Ag₃Au₄In₂ (space group C2/m, no. 12) was studied in r²SCAN+rVV10, where its calculated bandgap equals 0.0 eV.

Experimentally, bulk IrTi3 (A15, Pm-3n) has a band gap of 0 eV (a metal, no gap). Within r²SCAN, a (110)-oriented surface of IrTi₃ (space group Fm3̄m, no. 225) (11.0 Å film) is found to have a calculated bandgap of 0.0 eV.

Within HSE06, InTi₂ (space group P6₃/mmc, no. 194) is found to have a calculated bandgap of 0.0 eV.

CdClO₂Sb (space group P2₁/m, no. 11) was studied in r²SCAN+rVV10, where its calculated bandgap equals 2.9 eV.

Within GW (G₀W₀@r²SCAN), the (010) surface of PbS2 (space group Pnnm) (10.5 Å film) is found to have a calculated bandgap of 1.7 eV.

A (001)-oriented surface of Pd₃Se₄Tl₂ (space group Fmmm, no. 69) (12.0 Å film) was studied in HSEsol, where its calculated bandgap equals 1.1 eV.

Within HSE06, Al₄CuPtSr₂ (space group Pm, no. 6) is found to have a calculated bandgap of 0.0 eV.

Within r²SCAN, a (010)-oriented surface of Cs₄IrO₄ (space group C2/m, no. 12) (6.7 Å film) is found to have a calculated bandgap of 0.9 eV.

A (112̄0)-oriented surface of BiCoCuSn (space group P3m1, no. 156) (8.1 Å film) was studied in GGA-PBEsol, where its calculated bandgap equals 0.0 eV.

A (112̄0)-oriented surface of In₂IrZn (space group P6₃/mmc, no. 194) (11.1 Å film) was studied in optB88-vdW, where its calculated bandgap equals 0.0 eV.

Within HISS, Fe₄P₂Sc (space group P4₂/mnm, no. 136) is found to have a calculated bandgap of 0.0 eV.

A (100)-oriented surface of Ga₂MgPtSr (space group Imm2, no. 44) (8.7 Å film) was studied in GGA-PBEsol, where its calculated bandgap equals 0.0 eV.

Within HSE06, a (001) film of La3Ga2Ge4 (about 8 Å thick (on the ordered crystal's own axes), with Sn for the outermost Ga) is found to have a calculated bandgap of 0.0 eV.

MgCd2Zn5O8 (space group Pm) was studied in r²SCAN, where its calculated bandgap equals 0.9 eV.

F₃InTl (space group I4/mmm, no. 139) was studied in HSE06, where its calculated bandgap equals 3.6 eV.

Within HSE06, the (110) surface of RbKNaSb (space group F-43m) (5.8 Å film) is found to have a calculated bandgap of 0.5 eV.

Within LDA, a (100)-oriented surface of CuGe₂Hf₂ (space group C2/m, no. 12) (8.9 Å film) is found to have a calculated bandgap of 0.0 eV.

Ag₂S₃Sb (space group Imm2, no. 44) was studied in HSE06 (remark: doubtful: the cell's symmetry or starting geometry may have kept it from a lower structure), where its calculated bandgap equals 0.0 eV.

Within vdW-DF3-opt2, Cu2ZnHfS4 (space group P-42m) is found to have a calculated bandgap of 1.0 eV.

NiRu₂V (space group P4/mmm, no. 123) was studied in vdW-DF2, where its calculated bandgap equals 0.0 eV.

In₂PTi₂ (space group R3̄m, no. 166) was studied in PBEsol+DMFT, where its calculated bandgap equals 0.0 eV.

As measured, BiO3Y (defective fluorite-type cubic, Fm-3m) has a smallest direct gap of 3.6 eV (film, spectroscopic ellipsometry and optical transmission). Within HSE06, BiO₃Y (space group R3c, no. 161) is found to have a calculated bandgap of 4.4 eV.

A (100)-oriented surface of Ag₂Au₄Pd₅ (space group P1̄, no. 2) (9.5 Å film) was studied in HSE06, where its calculated bandgap equals 0.0 eV.

The (010) surface of Au2GeBi2 (space group P-1) (6.0 Å film) was studied in HSE06, where its calculated bandgap equals 0.0 eV.

Cs4MgP2 (space group R-3m) was studied in r²SCANh, where its calculated bandgap equals 1.2 eV.

Within HSE06, a slab model of the (010) surface of Ag₂F₄Pd (about 9 Å thick (on the ordered crystal's own axes), with Cl for the outermost F) is found to have a calculated bandgap of 3.0 eV.

As measured, Ga0.6In0.4P (alloy, F-43m) has an optical gap of 1.85 eV (continuous film 3-3.5 nm thick on GaP(111), ion-implanted and annealed, light absorption edge extrapolation). Ga₃In₂P₅ (space group I4̄m2, no. 119) was studied in optB88-vdW, where its calculated bandgap equals 0.9 eV.

S₂TeTl₂ (space group Cmc2₁, no. 36) was studied in HSE06, where its calculated bandgap equals 1.0 eV.

Experimentally, bulk Bi2Se2Te (alloy, R-3m) has a band gap of 0.25 eV (ARPES at 10-80 K). The (100) surface of Bi2Se2Te (space group Immm) (10.6 Å film) was studied in HSE06, where its calculated bandgap equals 0.8 eV.

Within GGA-PBEsol, the (100) surface of Au2Ag3In2 (space group C2/m) (9.6 Å film) is found to have a calculated bandgap of 0.0 eV.

Within HSE06, a (010)-oriented surface of AsGeW (space group C2/m, no. 12) (8.1 Å film) is found to have a calculated bandgap of 0.0 eV.

A (010)-oriented surface of Al₄CaNi₂Sc (space group Amm2, no. 38) (4.0 Å film) was studied in HISS, where its calculated bandgap equals 0.0 eV.